formula	space group	case	experimental value	method	remark	result
La<sub>2</sub>MnTi<sub>3</sub>O<sub>10</sub>	No. 119	-	-	GGA-PBEsol	-	E<sub>f</sub> -3.12 eV/atom
CuH<sub>2</sub>	No. 136	-	-	PBE+D3	doubtful: it relaxed to a cell whose proportions differ from the given one's by over 8%	average volume per atom 7.1 Å³/atom
EuGe<sub>2</sub> (europium digermanide)	No. 191	-	-	GGA-PBE	doubtful	DOS near E<sub>F</sub> (about ±0.2 eV) 0.687 states/eV per atom; degree of spin polarisation around E<sub>F</sub> 44.22 %
ordered In<sub>0.5</sub>Ga<sub>0.5</sub>S	No. 187	-	-	PBE+D3	-	frequency of the lowest Γ-point optical mode (negative values denote imaginary frequencies) 46.79 cm-1
CaF<sub>2</sub> (calcium difluoride)	No. 58	-	CaF2 (Fm-3m): volume 13.59 Å³/atom (298 K, diffraction)	GGA-PBEsol	-	average volume per atom 15.7 Å³/atom
IrTe<sub>2</sub> (iridium ditelluride)	No. 58	-	-	PET-OMat-S (machine-learned potential)	-	G<sub>VRH</sub> 33.53 GPa; Hill-averaged Young's modulus 90.23 GPa
TiSiO<sub>4</sub> (titanium orthosilicate)	No. 216	shear strain of +1.2% between the [110] and [001] directions	-	HSE06	doubtful: it includes the strain energy of another functional's geometry	elastic strain energy 0.384 meV atom⁻¹
ordered Zr<sub>0.5</sub>Ti<sub>0.5</sub>S<sub>2</sub>	No. 115	at 2 GPa	-	PBE0	-	calculated minimum direct band gap 1.912 eV
NaIF2	R-3m	-	-	SevenNet-0 (machine-learned potential)	-	frequency of the lowest Γ-point optical mode (negative values denote imaginary frequencies) -66.65 cm-1
LiAg<sub>2</sub>Al	No. 225	-	volume 15.74 Å³/atom (diffraction)	GGA-PBEsol	-	average volume per atom 15.3 Å³/atom
ordered ScIn<sub>0.5</sub>Ga<sub>0.5</sub>S<sub>3</sub>	No. 164	-	-	SevenNet-l3i5 (machine-learned potential)	without LO-TO splitting	maximum zone-center phonon frequency (no LO-TO splitting) 390 cm-1
cubic barium metastannate	-	-	smallest direct gap 3.5 eV (cubic perovskite, approximate)	GW (G₀W₀@PBE)	-	calculated minimum direct band gap 2.648 eV
MoSe<sub>2</sub> (molybdenum(IV) selenide)	-	ultrathin sheet	-	GGA-PBEsol	-	valence band maximum below the vacuum level 5.36 eV
ZnSc2SiO6	I4/m	at 2 GPa	-	LDA	-	average volume per atom 9.3 Å³/atom
Pb<sub>3</sub>Hg<sub>2</sub>Te<sub>5</sub>	No. 12	-	-	MACE-MPA-0 (machine-learned potential)	-	frequency of the lowest Γ-point optical mode (negative values denote imaginary frequencies) -27.65 cm-1
ordered GeS<sub>0.5</sub>Se<sub>0.25</sub>Te<sub>0.25</sub>	No. 6	(001) biaxial strain, ε = +2%	-	rev-vdW-DF2	-	average volume per atom 24.2 Å³/atom
Cd<sub>3</sub>Se<sub>2</sub>Te	No. 186	-	-	WC	doubtful: it includes the strain energy of another functional's geometry	E<sub>f</sub> -0.48 eV/atom
Y3GaN4	Cmmm	on the lattice of Y3InN4	-	GGA-PBEsol	-	B<sub>0</sub> 136 GPa
InAl<sub>2</sub>As<sub>2</sub>P	No. 156	-	-	GGA-PBEsol	-	S-wave velocity of the polycrystalline material 2.988 km/s; Debye temperature from elastic constants 345.2 K
ordered InSe<sub>0.5</sub>S<sub>0.5</sub>	No. 187	-	-	PBE+D3	-	average volume per atom 28.6 Å³/atom
Ni<sub>2</sub>AgAl	No. 225	-	-	GGA-PBEsol	-	average volume per atom 12.6 Å³/atom
Zr<sub>3</sub>CN<sub>2</sub>	No. 12	[100] axis strained uniaxially by +2%	-	SevenNet-l3i5 (machine-learned potential)	-	elastic strain energy 4.639 meV atom⁻¹; axial stress under uniaxial loading (tensile positive) 5.835 GPa
MnZnTe2	P-6m2	-	-	GGA-PBE	-	DOS near E<sub>F</sub> (about ±0.2 eV) 0.130 states/eV per atom; degree of spin polarisation around E<sub>F</sub> 64.39 %; largest local spin magnetic moment μ<sub>spin</sub> 4.660 μB
ordered Mg<sub>0.5</sub>Zn<sub>0.5</sub>O	No. 227	-	-	MACE-MPA-0 (machine-learned potential)	-	E<sub>f</sub> -2.13 eV/atom
GaS (gallium monosulfide)	-	ultrathin sheet, uniaxially strained in-plane by -0.5%, normal to a shortest lattice vector	-	GGA-PBE	-	frequency of the lowest Γ-point optical mode (negative values denote imaginary frequencies) 67.62 cm-1
wurtzite BeO	P63mc	+2.4% biaxial strain in the (10-10) plane	unstrained BeO (hexagonal, P63mc): a = 2.69, c = 4.37 Å, density 3008 kg/m³, or 3.008 g/cm³	GGA-PBEsol	-	c-axis length 4.483 Å; density ρ 2.908 g/cm³; average nearest-neighbour interatomic distance 1.649 Å; shortest bond length from Be to its first coordination sphere 1.649 Å; longest Be bond length in the first coordination shell 1.688 Å; strain perpendicular to the (10-10) plane -1.124 %
AuInMn<sub>3</sub>O<sub>8</sub>	No. 8	-	-	r²SCAN	doubtful: it includes the strain energy of another functional's geometry	E<sub>f</sub> -1.65 eV/atom
MnBi2S2Te2	-	sheet	-	LDA (VWN)	-	calculated electronic band gap 0.43 eV
ordered Ge<sub>2.5</sub>Sn<sub>0.5</sub>N<sub>4</sub>	No. 216	-	-	SevenNet-0 (machine-learned potential)	-	average volume per atom 10.9 Å³/atom
CdHgS2	P-4m2	on the lattice of CdHgSe2	-	PBE0	-	calculated electronic band gap 1.42 eV
In<sub>5</sub>GaAlN<sub>7</sub>	No. 160	-	-	GGA-PBE	-	elastic tensor component C<sub>44</sub> 50.36 GPa
In<sub>2</sub>Al<sub>2</sub>P<sub>3</sub>Bi	No. 6	-	-	GGA-PBEsol	-	mean distance d<sub>avg</sub> of the 4 nearest atoms from the Bi site 2.721 Å